DFT results

## Fe2Pt3Co [P4/mmm]
PBEsol results
average volume per atom: 13.3 Å³ per atom

## aluminium monoselenide [I4/mmm]
PBEsol results
average volume per atom: 19.7 Å³ per atom

## CsRbHfF4Br2 [P2/m], superlattice with 2/2 periodicity
PBEsol results
average volume per atom: 26.8 Å³ per atom

## CVMo [P-3m1], superlattice with 2/2 periodicity
AM05 results
average volume per atom: 11.5 Å³ per atom

## MgAl2Se2S2 [P-4], superlattice with 2/2 periodicity
PET-OMAD-S (machine-learned potential) results
average volume per atom: 23.2 Å³ per atom

## Ni2ZnHgGa2 [Pmmm], 1 + 1 superlattice
r2SCAN results
average volume per atom: 16.0 Å³ per atom

## ZrTiSe2S2 [Cm], superlattice with 1/1 periodicity
r2SCAN+D3(BJ) results
average volume per atom: 22.3 Å³ per atom

## CoPdGe2 [P21/c], superlattice with 2/2 periodicity
r2SCAN results
average volume per atom: 14.4 Å³ per atom

## Al2NbVO8 [F-43m], superlattice with 1/1 periodicity
PBEsol results
average volume per atom: 11.6 Å³ per atom

## CrMoB [P4/mbm], 1 + 1 superlattice
PBEsol results
average volume per atom: 10.6 Å³ per atom

## HfFeAg4 [F-43m]
r2SCAN results
average volume per atom: 17.9 Å³ per atom

## CoNiInSb [Pmn21]
PBEsol results
average volume per atom: 16.6 Å³ per atom

## Nb4Co4InGa [Pmc21], superlattice with 2/2 periodicity
r2SCAN results
average volume per atom: 14.7 Å³ per atom

## NiSnSb2 [P3m1]
MACE-MPA-0 (machine-learned potential) results
average volume per atom: 28.8 Å³ per atom

## Cu10AlIn [P-62m], 2 + 2 superlattice
r2SCAN results
average volume per atom: 12.5 Å³ per atom

## ZrPdCuIn [P42/mmc]
optPBE-vdW results
average volume per atom: 17.7 Å³ per atom

## AgAu [P4/mmm], superlattice with 3/3 periodicity
MACE-MPA-0 (machine-learned potential) results
average volume per atom: 18.2 Å³ per atom

## Li2PbPH [Cmcm]
r2SCAN results
average volume per atom: 16.3 Å³ per atom

## NiAuSn4 [P4/mmm]
PBEsol results
average volume per atom: 22.3 Å³ per atom

## Cr3Mo3Ge2 [R32], 1 + 1 superlattice
r2SCAN+rVV10 results
average volume per atom: 13.4 Å³ per atom

## ZnCd5SeSTe4 [P3m1], superlattice with 1/1 periodicity
r2SCAN results
average volume per atom: 31.3 Å³ per atom

## ZrTaNbMoS8 [Cm], 1 + 1 superlattice
r2SCAN+D3(BJ) results
average volume per atom: 19.8 Å³ per atom

## ordered Mg0.5Cd0.5At2 [I-4], superlattice with 1/1 periodicity
HSE06 results
remark: doubtful
average volume per atom: 48.5 Å³ per atom

## Sr2AlInBi4 [Pmma], superlattice with 2/2 periodicity
HSE06 results
average volume per atom: 30.4 Å³ per atom

## SrCaMg2Cu4 [P4/mmm], 1 + 1 superlattice
PET-OMat-S (machine-learned potential) results
average volume per atom: 19.9 Å³ per atom

## Ba2Ca4SeTe5 [C2/m]
PET-OMAD-S+D3(BJ) (machine-learned potential) results
average volume per atom: 32.1 Å³ per atom

## gallium orthovanadate [P2/c]
BEEF-vdW results
average volume per atom: 10.1 Å³ per atom

## dysprosium orthovanadate [I41/amd]
PBEsol+U results
average volume per atom: 13.2 Å³ per atom
expt.: volume = 13.34 Å³/atom (diffraction)

## IrCd2Sn2 [Aea2], 1 + 1 superlattice
PBEsol results
average volume per atom: 22.9 Å³ per atom

## NbRu2Ti [P4/mmm]
PET-OMat-S (machine-learned potential) results
average volume per atom: 15.4 Å³ per atom

## NbSeSH [P3m1], superlattice with 3/3 periodicity
SevenNet-0+D3(BJ) (machine-learned potential) results
average volume per atom: 17.1 Å³ per atom

## CoSi [C2/m]
r2SCAN results
average volume per atom: 11.5 Å³ per atom